{"formula": "Nb1 O1 Zr3", "sg": "Pm-3m, #221", "xc": "r2SCAN", "shear elastic modulus [GPa]": 63, "E-modulus [GPa]": 166}
{"formula": "Ag1 In1 Li2", "sg": "F-43m, #216", "xc": "r2SCAN", "E_f [eV/atom]": -0.3}
{"formula": "Li60 Nb1 O60 Ta11", "sg": "C2/m, #12", "xc": "r2SCAN", "mean atomic volume [Å³ per atom]": 10}
{"formula": "ZnGeTeO6", "sg": "P312", "xc": "HSE06", "magnetic moment [μB per atom]": 0.0}
{"formula": "Hf1 O4 Sn1", "sg": "P2/c, #13", "xc": "DD-RSH-CAM with spin-orbit coupling", "theoretical DD-RSH-CAM direct–fundamental gap difference E_g,dir − E_g [eV]": 0.04}
{"formula": "C1 Hf6 N2", "sg": "P-31m, #162", "xc": "r2SCAN", "shear elastic modulus [GPa]": 73, "E-modulus [GPa]": 193}
{"formula": "Ba1 Na2 O6 Si2", "sg": "P2_1, #4", "xc": "HSE06", "theoretical direct gap E_g^dir [eV]": 6.07}
{"formula": "Co1 Ga7 In8 Sb16", "sg": "I-42m, #121", "xc": "r²SCAN+rVV10", "D_calc [g/cm³]": 5.68, "decomposition energy (negative if stable) [meV atom⁻¹]": 61, "E_coh per atom [eV/atom]": 3.02, "D(E_F) [per eV per atom]": 0.11}
{"formula": "Zn16MnHf15O48", "sg": "R3", "xc": "r2SCAN", "mean atomic volume [Å³ per atom]": 12}
{"formula": "double perovskite Nd2NiRuO6", "xc": "r2SCAN", "remark": "4f levels left out", "theoretical band-gap energy [eV]": 0.6}
{"formula": "P2 S1 Sc3", "sg": "Immm, #71", "xc": "PBEsol", "magnetic moment [μB per atom]": 0.0}
{"formula": "MgZn4Se5", "sg": "P3m1", "xc": "DD-r²SCANH with spin-orbit coupling", "theoretical band-gap energy [eV]": 2.9}
{"formula": "Al1 Co1 Sm4", "sg": "F-43m, #216", "case": "pair: Al Co", "xc": "a learned potential", "energy cost of the most favorable two-atom site exchange from a machine learning interatomic potential, in cells relaxed by that potential and not by DFT [eV]": 1.46, "lowest alternative site-ordering energy with the crystal as zero, by MLIP on cells optimised with the MLIP and not DFT (smallest cells, or any cell when clearly below zero) [meV atom⁻¹]": 56}
{"formula": "Mg4VO5", "sg": "R-3m", "xc": "r2SCAN", "incompressibility [GPa]": 171}
{"formula": "Co1 Li4 O6 Sb1(10-1) slab", "sg": "C2, #5", "xc": "r2SCAN", "remark": "on (10−1), with the saddle 0.46 eV below the gas", "H2O dissociation barrier starting from the gas-phase molecule at the r2SCAN level [eV]": 0.00}
{"formula": "HfZr2N4", "sg": "Pnma", "xc": "HSE06", "theoretical band-gap energy [eV]": 0.8}
{"formula": "In2 Pd1", "sg": "Fm-3m, #225", "xc": "r2SCAN", "D_calc [g/cm³]": 8.53, "decomposition energy (negative if stable) [meV atom⁻¹]": 9, "E_coh per atom [eV/atom]": 3.44, "D(E_F) [per eV per atom]": 0.37}
{"formula": "Ca1 Sn4 Te5", "sg": "I4/mmm, #139", "xc": "HSE06", "theoretical direct gap E_g^dir [eV]": 0.54, "theoretical electronic band gap E_g with SOC included [eV]": 0.33}
{"formula": "Cu2 Se3 Si1 Te1 Zn1(100) slab", "sg": "P1, #1", "xc": "r2SCAN", "surface formation energy [J/m²]": 0.4}
{"formula": "F64 Ge1 Si15(100) slab", "sg": "P-43m, #215", "xc": "r²SCAN+rVV10", "surface formation energy [J/m²]": 0.1}
{"formula": "Pd5 S1 Tl1(111) slab", "sg": "P4/mmm, #123", "xc": "r2SCAN", "E_vac − E_F [eV]": 4.8}
{"formula": "LiNbO3-type zinc metastannate", "sg": "R3c, #161", "xc": "r²SCAN+rVV10", "D_calc [g/cm³]": 6.91, "decomposition energy (negative if stable) [meV atom⁻¹]": 22, "E_coh per atom [eV/atom]": 4.56}
{"formula": "Ba1 N2 Si1", "sg": "Cmce, #64", "measured": "volume 15.09 Å³/atom (150 K, diffraction)", "xc": "r²SCAN+rVV10", "mean atomic volume [Å³ per atom]": 15}
{"formula": "CdI2-type germanium disulfide", "measured": "GeS2 (phase not stated): density 2.94 g/cm³ (287 K)", "xc": "rev-vdW-DF2", "D_calc [g/cm³]": 3.81, "decomposition energy (negative if stable) [meV atom⁻¹]": 87}